DFT results

[DFT-r2SCAN] Ba₂IrO₆Ta in Fm-3m, cubic: optical dielectric constant = 6.01
[DFT-r2SCAN] Li2MoO4 in C2/c: optical dielectric constant = 4.00
[DFT-r2SCAN] Li₂P₂Th in P-3m1, trigonal: optical dielectric constant = 9.23
[DFT-r2SCAN] sulvanite Cu₃NbTe₄: optical dielectric constant = 9.43
[DFT-r2SCAN] TeO2 in P-421m: optical dielectric constant = 4.14 [experiment: TeO2 (alpha, tetragonal paratellurite, P41212): electronic permittivity = 5.38 (single crystal, along c, 300 K, FT-IR reflectance)]
[DFT-r2SCAN] Ac₃O₆Sc in P2₁/c, monoclinic: optical dielectric constant = 4.30, lowest zone-center optical phonon frequency = 53 cm⁻¹, maximum zone-center phonon frequency with LO-TO splitting = 588 cm⁻¹, mean polar phonon frequency = 87 cm⁻¹
[DFT-r2SCAN] Li3TlCl6 in C2/m: optical dielectric constant = 3.36, lowest zone-center optical phonon frequency = 75 cm⁻¹, maximum zone-center phonon frequency with LO-TO splitting = 382 cm⁻¹, total bandwidth of hyperbolic dispersion = 250 cm⁻¹, frequency of the softest polar mode = 76 cm⁻¹
[DFT-r2SCAN] Ca4Ge3Si2O14 in P321: optical dielectric constant = 3.09, frequency of the lowest-lying optical mode = 51 cm⁻¹, maximum zone-center phonon frequency with LO-TO splitting = 1058 cm⁻¹, inverse effective dielectric constant (1/ε_∞ − 1/ε_0) = 0.271
[DFT-r2SCAN] NbCl5 in I4/m: optical dielectric constant = 4.34
[DFT-r2SCAN] BaCoH₆Na in P4/nmm, tetragonal: optical dielectric constant = 3.54, lowest zone-center optical phonon frequency = 67 cm⁻¹, maximum zone-center phonon frequency with LO-TO splitting = 1909 cm⁻¹
[DFT-r2SCAN] As₂CaSr in P-62m, hexagonal: optical dielectric constant = 7.70
[DFT-HSE06] BrCsF₂ in P4/mmm, tetragonal: optical dielectric constant = 2.27, lowest zone-center optical phonon frequency = 47 cm⁻¹, maximum zone-center phonon frequency with LO-TO splitting = 511 cm⁻¹
[DFT-r2SCAN] CaGa₂Te₄ in I422, tetragonal: optical dielectric constant = 8.97, lowest zone-center optical phonon frequency = 51 cm⁻¹, maximum zone-center phonon frequency with LO-TO splitting = 236 cm⁻¹
[DFT-r2SCAN] BiO₄Ta in C2/c, monoclinic: optical dielectric constant = 5.52, lowest zone-center optical phonon frequency = -37 cm⁻¹, maximum zone-center phonon frequency with LO-TO splitting = 902 cm⁻¹
[DFT-r2SCAN] KAgBr2 in R-3m: optical dielectric constant = 3.39, frequency of the lowest-lying optical mode = 61 cm⁻¹, maximum zone-center phonon frequency with LO-TO splitting = 172 cm⁻¹, frequency of Ag vibrating in phase with its periodic images = 60 cm⁻¹
[DFT-HSE06] C₄K₂N₄Pd in P-1, triclinic: optical dielectric constant = 2.13, lowest zone-center optical phonon frequency = 57 cm⁻¹, maximum zone-center phonon frequency with LO-TO splitting = 2263 cm⁻¹
[DFT-r2SCAN] ClO₄V in Cmc2₁, orthorhombic: optical dielectric constant = 5.04
[DFT-r2SCAN] LuTeI in Cmcm: optical dielectric constant = 5.55
[DFT-r2SCAN] PbFCl-type ClLaO: optical dielectric constant = 4.06
[DFT-r2SCAN] HfK₂O₃ in P6₃/mcm, hexagonal: optical dielectric constant = 3.23
[DFT-PBEsol] antifluorite Li₂O: optical dielectric constant = 2.94, lowest zone-center optical phonon frequency = 444 cm⁻¹, maximum zone-center phonon frequency with LO-TO splitting = 706 cm⁻¹, inverse effective dielectric constant (1/ε_∞ − 1/ε_0) = 0.205 [experiment: electronic permittivity = 2.68 (infrared reflectivity)]
[DFT-r2SCAN] AlF₄Rb in P4/mbm, tetragonal: optical dielectric constant = 2.02, frequency of the lowest-lying optical mode = 48 cm⁻¹, maximum zone-center phonon frequency with LO-TO splitting = 778 cm⁻¹, inverse effective dielectric constant (1/ε_∞ − 1/ε_0) = 0.336
[DFT-r2SCAN] KNaGa2Se4 in I422: optical dielectric constant = 5.52
[DFT-HSE06] LaO₂Rb in R-3m, rhombohedral: optical dielectric constant = 3.37, frequency of the lowest-lying optical mode = 61 cm⁻¹, maximum vibrational wavenumber = 479 cm⁻¹